Computed values

Within PBE, intermetallic LiRuCd2 (space group Fm-3m, No. 225) (fixed LiRuIn2 cell) is found to have a mean magnitude of the group velocity on the Fermi surface of 4.249 10⁵ m/s, a Hill-averaged shear modulus GH of 30.69 GPa, a VRH-averaged elastic modulus E of 81.81 GPa, an elastic constant C11 of 97.76 GPa, an elastic constant C12 of 73.40 GPa and an elastic constant C44 of 55.93 GPa.
Zr4PtSi3 (zirconium platinum silicide) (space group Pm, No. 6) was studied in PBE, where its average volume per atom equals 18.5 Å³ per atom.
Within PBEsol, intermetallic Mn2CoNi (space group P4/mmm, No. 123) (strained +3.6% in shear between [100] and [001]) is found to have a mean distance to the closest neighbouring atom of 2.429 Å, a min. Ni–1NN distance of 2.448 Å and a longest Ni–neighbour distance in the first coordination sphere of 2.507 Å.
ZnGeO2 (space group P4mm) was studied in PBE0@PBE, where its theoretical bandgap energy equals 3.06 eV.
ordered W0.5Mo0.5 (space group Cmmm, No. 65) ([001] axis strained uniaxially by -0.8%) was studied in PET-OMat-S (machine-learned potential), where its minimum optical phonon frequency ω_min at the Γ point (imaginary modes negative) equals 140.1 cm^-1.
Within SevenNet-0 (machine-learned potential), ordered Cd0.25Zn0.75Se (space group Pmm2, No. 25) ((100) in-plane biaxial strain of +1.2%) is found to have a strain energy Es of 2.011 meV/atom and a ⟨σ∥⟩ (tension positive) of 1.062 GPa.
B2 AlRu (space group Pm-3m, No. 221) was studied in PBE, where its bulk modulus B equals 205 GPa. Experimentally, it has a bulk modulus of 208 GPa (polycrystal, experimental column of Table 8).
PtAl2 (space group I4/mmm) (-2% biaxial strain in the (001) plane) was studied in PBE, where its (001) out-of-plane strain equals 1.122 %.
AlLaFe2O6 (aluminum lanthanum iron oxide) (space group R3, No. 146) was studied in PBE (remark: doubtful: it includes the strain energy of another functional's geometry), where its formation energy per atom equals -2.16 eV atom⁻¹.
Within GFN1-xTB (tight binding), wurtzite Si0.5Ge0.5 is found to have an E − E(R-3m) of 17.01 meV/atom.
ordered Mg0.25Zn0.75O (space group R3m, No. 160) ((10-10) in-plane biaxial strain of -1.5%) was studied in PET-OMAD-S (machine-learned potential), where its strain energy Es equals 3.047 meV/atom and its ⟨σ∥⟩ (tension positive) equals -2.704 GPa.
Within PBEsol, a sheet of Hg2PBr (remark: without LO-TO splitting) is found to have a maximum zone-center phonon frequency (no LO-TO splitting) of 290 cm^-1.
Cs2CdSe2O6 (space group R-3m) (-0.75% biaxial strain in the (10-10) plane) was studied in PET-OMat-S (machine-learned potential), where its average volume per atom equals 19.5 Å³ per atom. When unstrained Cs2CdSe2O6 (R-3m) is measured, the volume is 18.52 Å³/atom (298 K, diffraction).
Ca6O4SeS (space group P-3m1, No. 164) was studied in RPBE, where its theoretical bandgap energy equals 1.21 eV.
Within LDA, intermetallic MoCo (space group P4/mmm, No. 123) (remark: without LO-TO splitting) is found to have a maximum zone-center phonon frequency (no LO-TO splitting) of 241 cm^-1.
BaSrZr2O6 (space group P4/mmm) (at 3 GPa) was studied in LDA, where its lattice constant a equals 4.109 Å, its c-axis length equals 8.217 Å, its mass density equals 6.025 g/cm^3, its mean distance to the closest neighbouring atom equals 2.215 Å, its min. Zr–1NN distance equals 2.028 Å and its longest Zr–neighbour distance in the first coordination sphere equals 2.081 Å.
Within PBEsol, TaMoN2 (tantalum molybdenum nitride) (space group P-6m2, No. 187) is found to have an average volume per atom of 10.3 Å³ per atom.
ordered Ga0.5Al0.5N (space group R3m, No. 160) was studied in PBE+D3(BJ), where its theoretical smallest valence-to-conduction band gap at the same k-point equals 2.615 eV.
Within PBE+D3(BJ), VAsBr (space group P3m1) (+1% uniaxial strain along [1-100]) is found to have an average volume per atom of 19.5 Å³ per atom.
Within PBEsol, intermetallic NiRu (space group P4/mmm, No. 123) (remark: without LO-TO splitting) is found to have a maximum zone-center phonon frequency (no LO-TO splitting) of 243 cm^-1.
Sc3InN4 (space group C2/m) (-1% biaxial strain in the (001) plane) was studied in PBEsol, where its lattice constant a equals 10.45 Å, its lattice parameter b equals 3.171 Å, its c-axis length equals 5.556 Å, its mass density equals 5.593 g/cm^3, its mean distance to the closest neighbouring atom equals 2.207 Å and its min. In–1NN distance equals 2.288 Å.
Within PBEsol, InSbSe3 (space group R3m, No. 160) (pressure: 2 GPa) is found to have an electronic DOS in a window of about ±0.2 eV centered on the Fermi energy of 0.402 states/eV per atom.
Within optB88-vdW, Ba3Ti2SnO9 (barium titanium tin oxide) (space group P4/mmm, No. 123) (pressure: 12 GPa) is found to have an effective mass of electrons of 0.62 mₑ.
Hf3NbC4 (hafnium niobium carbide) (space group Pm-3m, No. 221) was studied in PBE, where its average volume per atom equals 12.2 Å³ per atom.
intermetallic BeMnFeNi (space group P1, No. 1) was studied in PBE, where its net magnetic moment μ equals 0.82 μB per atom.
Within PBE, ordered Ba0.5Ca0.5WO4 (space group I-4, No. 82) (pressure: 15 GPa) is found to have a mh* (harmonic average over directions) of 1.675 mₑ.
SnS2 (tin sulfide) (space group I-42d, No. 122) was studied in PBE+D3(BJ) (remark: without LO-TO splitting), where its maximum zone-center phonon frequency (no LO-TO splitting) equals 342 cm^-1. Measurements on SnS2 (P-3m1) find a highest zone-centre phonon of 339 cm⁻¹ (single crystal, room-temperature far-infrared reflectivity).
Within rSCAN, ordered PbZr0.5Ti0.5O3 (space group Amm2, No. 38) (remark: doubtful: it includes the strain energy of another functional's geometry) is found to have a formation energy per atom of -2.66 eV atom⁻¹.
Within r²SCAN, SnSi4Ge5 (space group I-4) (+1% uniaxial strain along [100]) is found to have a mh* (harmonic average over directions) of 0.144 mₑ, a strain energy Es of 0.776 meV/atom and a uniaxial stress (+ tensile, − compressive) of 1.186 GPa.
intermetallic MoPt (space group P-3m1, No. 164) (fixed MoRu cell) was studied in r²SCAN, where its electronic DOS in a window of about ±0.2 eV centered on the Fermi energy equals 1.032 states/eV per atom.
Within HSE06@PBE, Zr2HfGeO8 (space group I-4, No. 82) ((001) in-plane biaxial strain of -1%) is found to have a theoretical bandgap energy of 6.31 eV.
Within PBEsol, ordered In0.8Al0.2N (space group C2/m, No. 12) (+2% (001) biaxial strain, out-of-plane dimension fixed) is found to have a mean distance to the closest neighbouring atom of 2.220 Å, a min. Al–1NN distance of 2.147 Å and a longest Al–neighbour distance in the first coordination sphere of 2.199 Å.